PET-OMat-S (machine-learned potential) predicts that hcp Ru (space group P63/mmc) has a volume of 14 Å³/atom. When it is measured, the volume is 13.55 Å³/atom (diffraction).